Calculations on Ti3Ni [I-42m] with r2SCAN yield an atomic volume of 15 A^3/atom.
With r2SCAN, we obtain for niobium rhodium germanide (NbRhGe) [F-43m] an atomic volume of 17 A^3/atom.
Calculations on rock-salt hafnium nitride with PBE yield an atomic volume of 12 A^3/atom. As measured, it has a volume of 11.53 Å³/atom (diffraction).
Calculations on Sr4CaPtPb2 intermetallic [Fmmm] with r2SCAN yield an atomic volume of 35 A^3/atom.
Calculations on CrPd3Zn2 [P4/mmm] with PBE yield an atomic volume of 15 A^3/atom.
Calculations on NbNBr [R-3m] with r2SCAN+rVV10 yield an atomic volume of 17 A^3/atom.
With PBE, we obtain for HfZrCo4 [F-43m] an atomic volume of 14 A^3/atom.
Calculations on K3TeO3F3 [R3] with r2SCAN+rVV10 yield an atomic volume of 17 A^3/atom.
Calculations on Eu3Ga2 intermetallic [C2/c] with r2SCAN yield an atomic volume of 29 A^3/atom. When it is measured, the volume is 30.24 Å³/atom (diffraction).
Calculations on Cd4GaSbTe4 [R3m] with r2SCAN+D3 yield an atomic volume of 33 A^3/atom.
Calculations on YScSi2O7 [C2] with r2SCAN yield an atomic volume of 12 A^3/atom.
Calculations on hilgardite-1A (Ca2B5O9Cl·H2O) [P1] with r2SCAN yield an atomic volume of 10 A^3/atom. In the lab, it shows a volume of 10.24 Å³/atom (297 K, diffraction).
Calculations on copper gold iodide (Cu3AuI6) [C2/m] with r2SCAN+rVV10 yield an atomic volume of 31 A^3/atom.
Calculations on lead lutetium copper selenide (PbLuCuSe3) [Cmcm] with HSE06 yield an atomic volume of 24 A^3/atom.
With r2SCAN, we obtain for rubidium copper trichloride (RbCuCl3) [I4/mcm] an atomic volume of 25 A^3/atom. Measurements on RbCuCl3 (Pbcn) find a volume of 25.63 Å³/atom (diffraction).
Calculations on praseodymium nickel scandium oxide (Pr2NiScO6) [P21/c] with r2SCAN yield an atomic volume of 12 A^3/atom.